## Ga$_2$TeSe (No. 160)
PBE+D3(BJ) results
remark: doubtful
density ρ: 5.287 g/cm³

## RuCrCl$_6$ (No. 146)
rev-vdW-DF2 results
density ρ: 3.529 g/cm³
average nearest-neighbour interatomic distance: 2.344 Å
cell length a: 5.927 Å
c lattice constant: 16.97 Å
mean bond length between the Ru site and its 6 nearest neighbours: 2.361 Å

## Li2NiSiO4 (Fmm2)
PBEsol results
density ρ: 3.433 g/cm³
average nearest-neighbour interatomic distance: 1.757 Å
cell length a: 5.958 Å
unit cell dimension b: 6.213 Å
c lattice constant: 8.606 Å
mean bond length between the Ni site and its 4 nearest neighbours: 1.960 Å

## MoReTa$_2$P$_4$ (No. 25)
r2SCAN results
density ρ: 10.67 g/cm³
average nearest-neighbour interatomic distance: 2.466 Å
cell length a: 3.271 Å
unit cell dimension b: 6.458 Å
c lattice constant: 5.656 Å
mean bond length between the Re site and its 6 nearest neighbours: 2.451 Å

## AlTlIn$_2$SbAs$_3$ (No. 8)
PBEsol results
density ρ: 5.838 g/cm³
average nearest-neighbour interatomic distance: 2.589 Å
cell length a: 14.31 Å
unit cell dimension b: 4.328 Å
c lattice constant: 7.526 Å
β (conventional cell): 99.86 degrees

## CoCr$_2$MnGe$_2$ (No. 156)
PBEsol results
remark: not the ground state
density ρ: 8.383 g/cm³
average nearest-neighbour interatomic distance: 2.440 Å
cell length a: 4.065 Å
c lattice constant: 5.027 Å
mean bond length between the Cr site and its 14 nearest neighbours: 2.666 Å

## cuprite cuprous oxide, +1.2% biaxial strain in the (001) plane
PBEsol results
density ρ: 6.290 g/cm³
average nearest-neighbour interatomic distance: 1.831 Å
shortest center-to-vertex distance in the Cu coordination polyhedron: 1.831 Å
longest Cu bond length in the first coordination shell: 1.831 Å
measured: unstrained Cu2O (cubic, Pn-3m): density 6 g/cm³

## ZnSnO$_2$ (No. 156)
PBEsol results
density ρ: 5.949 g/cm³
average nearest-neighbour interatomic distance: 2.051 Å
cell length a: 3.300 Å
c lattice constant: 6.393 Å
mean bond length between the Sn site and its 4 nearest neighbours: 2.361 Å

## cubic perovskite potassium manganese fluoride
PBEsol results
remark: not the ground state
density ρ: 3.388 g/cm³
average nearest-neighbour interatomic distance: 2.273 Å
cell length a: 4.199 Å
mean bond length between the Mn site and its 6 nearest neighbours: 2.099 Å
measured: density 3.42 g/cm³ (perovskite), a = 4.19 Å (perovskite, 298 K, cubic or pseudocubic cell)

## vacancy-ordered double perovskite cesium platinum iodide
PBE results
density ρ: 4.970 g/cm³
average nearest-neighbour interatomic distance: 3.042 Å
cell length a: 11.78 Å
mean bond length between the Pt site and its 6 nearest neighbours: 2.720 Å
measured: a = 11.37 Å (powder)

## CdGe$_2$ZnS$_4$ (No. 99), at 3 GPa
rev-vdW-DF2 results
density ρ: 4.733 g/cm³
average nearest-neighbour interatomic distance: 2.509 Å
mean bond length between the S site and its 4 nearest neighbours: 2.527 Å

## Au$_2$YSi$_2$ (No. 139)
PBE results
density ρ: 9.591 g/cm³
average nearest-neighbour interatomic distance: 2.590 Å
cell length a: 4.268 Å
c lattice constant: 10.24 Å
mean bond length between the Y site and its 16 nearest neighbours: 3.282 Å
measured: a = 4.23, c = 10.18 Å (ThCr2Si2 type, X-ray powder diffraction)